Crystal & Symmetry & System & Functional & Remark & Result & observed \\
\hline
triclinic C9H11ClN2O & P-1 & at 2 GPa & PET-OMAD-S+D3(BJ) (machine-learned potential) & - & volume 8.5 Å³ per atom & C9H11ClN2O (P-1) at ambient pressure: volume 10.41 Å³/atom (293 K, diffraction) \\
tetragonal Cu2ZnZrSe4 & I-42m & - & HSE06 & - & calculated smallest direct gap 1.821 eV & - \\
orthorhombic ZrNiSi2 & Cmcm & - & MACE-MPA-0 (machine-learned potential) & - & shear modulus (Hill average) 53.05 GPa; Young's modulus (Hill average) 142.5 GPa; Poisson's ratio (Hill average) 0.343; longitudinal speed of sound in a polycrystal 6.187 km/s; transverse speed of sound in a polycrystal 3.024 km/s; elastic Debye temperature 412.4 K & - \\
orthorhombic WMoIr2Co4 & Amm2 & +1% biaxial strain in the (001) plane & MACE-MPA-0 (machine-learned potential) & - & energy relative to the unstrained cell 4.405 meV/atom; mean in-plane stress, positive in tension 5.421 GPa & - \\
tetragonal MoMnNi2 & I4/mmm & - & OFR2 & doubtful: it includes the strain energy of another functional's geometry & energy of formation -0.04 eV per atom & - \\
FePtNi4 & Cmmm & - & PBEsol & - & net moment 0.97 μB per atom & - \\
rhombohedral Cu2AlGaO4 & R-3m & - & r2SCAN+D3(BJ)-ATM & - & static permittivity 9.4 & - \\
tetragonal Ir6SnGe & I-42m & - & PBEsol & - & volume 14.8 Å³ per atom & - \\
trigonal GeSi2 & P-3m1 & -1.2% biaxial strain in the (0001) plane & Tersoff (force field) & - & energy relative to the unstrained cell 3.911 meV/atom; mean in-plane stress, positive in tension -2.540 GPa & - \\
trigonal GeSi5 & P3m1 & -2.4% uniaxial strain along [11-20] & PET-MAD-S 1.6 (machine-learned potential) & - & energy relative to the unstrained cell 5.431 meV/atom; uniaxial stress, positive in tension -3.601 GPa & - \\
monoclinic C5H5FIN & P21/m & - & HSE06+D3 & - & volume 13.9 Å³ per atom & - \\
orthorhombic GeSc2S2Te2 & Pmm2 & - & PET-OMat-S (machine-learned potential) & - & volume 25.7 Å³ per atom & - \\
hexagonal Ni3Sn & - & -2% uniaxial strain along [0001] & r²SCAN & doubtful: the average over energy may be far from the value at the Fermi level itself, and can even change the other way & density of states within about 0.2 eV of the Fermi level 0.571 states/eV per atom & - \\
hexagonal Bi2Si3Se9 & P63/m & - & HSE06+D3 & - & density 4.674 g/cm³; mean distance to the nearest neighbour 2.326 Å; lattice constant a 8.898 Å; lattice constant c 12.57 Å; mean distance from the Se site to its first shell of neighbours 2.268 Å & - \\
rhombohedral Pd3AgCu2Au2 & R3m & - & HSE06 & doubtful: it includes the strain energy of another functional's geometry & energy of formation -0.11 eV per atom & - \\
trigonal NbSi7C8 & P3m1 & - & GFN1-xTB (tight binding) & - & density of states within about 0.4 eV of the Fermi level 0.228 states/eV per atom & - \\